With DFT-PBEsol, we obtain for Nb₂Fe₃Mo [R-3m] a compression modulus of 258 GPa. As measured, YbVO4 (I41/amd) has a bulk modulus of 141 GPa (powder, high-pressure X-ray diffraction in methanol-ethanol). Calculations on zircon-type YbVO₄ with DFT-HSE06 yield a compression modulus of 154 GPa. With DFT-PBEsol, we obtain for NaCdCl3 [R-3] (on the lattice of NaCdBr3) a compression modulus of 10 GPa. Calculations on RbCuC₂ [P4₂/mmc] with DFT (LDA) (remark: doubtful: it relaxed to a cell whose proportions differ from the given one's by over 8%) yield a compression modulus of 42 GPa.